Q: What does r²SCAN+rVV10 give for C14H14Cl2N2O4Zn (space group C2/c)?
A: The heat of formation is -0.42 eV/atom.

Q: What does r²SCAN+rVV10 give for Ho2Sb5 (space group No. 11)?
A: The unscreened free-carrier plasma energy ħω_p is 1.87 eV, the minimum unscreened plasma energy over polarizations is 0.92 eV, the lowest bulk plasmon energy is 15.46 eV, the solar absorptance of an opaque sample is 44 %, the luminous transmittance T_lum for a 10 nm thin film is 19 % and the width of the photon-energy range with hyperbolic dispersion is 0.00 eV.

Task: estimate the r2SCAN result for Li2MgW2O8 (space group No. 2).
Answer: electron DOS effective mass 8.2 m_e, effective density of states in the conduction band at room temperature 5.9e+20 cm^-3, E_CB2 − E_CB1 0.20 eV, hole eff. mass 3.5 m_e, hole DOS effective mass 5.8 m_e and effective valence band density of states (300 K) 3.5e+20 cm^-3

Q: What does r2SCAN give for K2PaTeO6 (space group No. 99)?
A: The principal EFG component Vzz at the K site is -0.77 ×10²¹ V/m², the asymmetry parameter η of the K EFG tensor is 0.67, the K NQCC (absolute value) is 1.13 MHz, the K NQR frequency ν_NQR (highest line) is 0.604 MHz, the principal EFG component Vzz at the Te site is -4.14 ×10²¹ V/m² and the asymmetry parameter η of the Te EFG tensor is 0.00.

Q: What does r2SCAN give for Hf6CrAs2 (space group P-62m)?
A: The As NQCC (absolute value) is 9.26 MHz and the As NQR frequency ν_NQR (highest line) is 4.64 MHz.

Task: estimate the r2SCAN result for Nb2Cr4Al3C3 (space group No. 15).
Answer: first-neighbor distance r(Cr–C) 1.95 angstrom, first-neighbor distance r(Nb–C) 2.21 angstrom and Al–Al nearest-neighbor distance 2.57 angstrom

Q: What does r²SCAN+rVV10 give for C11H15BO3 (space group No. 2)?
A: The [1−10] hole mass is 7.5 m_e.

Q: What does r2SCAN give for TaMo2Fe9 (space group No. 166)?
A: The Mo NQCC (absolute value) is 1.97 MHz and the Mo NQR frequency ν_NQR (highest line) is 0.592 MHz.

Q: What does r²SCAN+rVV10 give for CeYbSe3 (space group Cmcm)?
A: The cell volume per atom is 26.1 A^3/atom.
When it is measured, the volume is 25.98 Å³/atom (diffraction).

Q: What does r2SCAN give for La2RhGe2 (space group No. 12)?
A: The average partial charge on lanthanum by Bader partitioning is 1.41 e, the average partial charge on rhodium by Bader partitioning is -1.09 e and the average partial charge on germanium by Bader partitioning is -0.87 e.

Q: What does r2SCAN give for BaRhGa2 (space group No. 63)?
A: The stiffness coefficient c11 is 125 GPa, the stiffness coefficient c12 is 30.7 GPa, the stiffness coefficient c13 is 71.0 GPa, the stiffness coefficient c22 is 75.0 GPa, the stiffness coefficient c23 is 37.3 GPa and the stiffness coefficient c33 is 93.6 GPa.

Task: estimate the r2SCAN result for In12GaSn3 (space group P4/mmm).
Answer: resistivity–mean free path product along the worst axis 10.9 ×10⁻¹⁶ Ω m²